Janus SnSSe in P3m1 was studied in GW (G0W0@PBE), where its computed band gap equals 1.36 eV. In the lab, SnSSe (alloy, P-3m1) shows a band gap of 1.59 eV (nanostructure, diffuse reflectance).
Within revPBE, ScAlN2 in R-3m is found to have a formation energy of -1.32 eV per atom.
tetragonal zinc tin oxide (ZnSn3O4) in P4mm, tetragonal was studied in rev-vdW-DF2, where its electron band mass equals 0.57 m0.
Within PET-OMat-S+D3(BJ) (machine-learned potential), trigonal In3GaSe3S in P3m1, trigonal (-1.5% equibiaxial strain in (0001)) is found to have an energy relative to the unstrained structure of 3.587 meV per atom and a mean biaxial stress (tension positive) of -1.417 GPa.
Within PBEsol, LaCuOSe in P4/nmm (-2.4% biaxial strain in the (001) plane) is found to have a lattice strain Δd/d_0 of the (001) planes of 2.888 %.
Within PBE, rhombohedral barium lead fluoride (BaPbF4) in R-3m, rhombohedral (fixed SrPbF4 cell) is found to have an average nearest-neighbor distance of 2.528 angstrom and a mean distance between the barium site and the 8 closest atoms of 2.602 angstrom.
Within LDA, trigonal manganese dibromide (MnBr2) in P-3m1, trigonal (remark: not the ground state) is found to have a bulk elastic modulus of 27 GPa. Experiment gives it a bulk modulus of 18.7 GPa.
Within HSEsol, W3MoS8 in Pm is found to have a computed band gap of 0.00 eV. In the lab, Mo0.25W0.75S2 (alloy, P63/mmc) shows an optical gap of 1.9 eV (1 layer, reflectance contrast at room temperature).
cubic magnesium zinc gallium oxide (MgZnGa4O8) in F-43m, cubic was studied in PBE, where its electron band mass equals 0.25 m0.
cubic caesium lead bromide (uniaxial strain ε = -1.5% along [110]) was studied in GW (G0W0@PBE), where its computed E_g^dir equals 2.311 eV.
Within LDA, Zr3TiO6Se2 in Pm (at 3 GPa) is found to have a m_h* (harmonic average over directions) of 0.516 m0.
Within PBE, hexagonal vanadium niobium carbide (VNbC2) in P-6m2, hexagonal (-3% equibiaxial strain in (0001)) is found to have a computed band gap of 0.00 eV.
A free-standing 2D crystal of ReSSe was studied in PBE, where its DOS near E_F (about ±0.2 eV) equals 0.754 states/eV per atom and its in-plane ⟨Y_2D⟩ equals 80.79 N/m.
Within SevenNet-l3i5 (machine-learned potential), HfZr3C4 in C2/m (-3% biaxial strain in the (010) plane) is found to have an energy relative to the unstrained structure of 37.25 meV per atom and a mean biaxial stress (tension positive) of -15.99 GPa.
Within RPBE, TmHg in Pm-3m is found to have a magnetic moment per atom of 0.79 μB per atom.
GaAs in R-3m was studied in HSE06@PBE, where its computed E_g^dir equals 1.190 eV. As measured, GaAs (zincblende, F-43m) has a band gap of 1.42 eV (300 K, spectroscopic ellipsometry).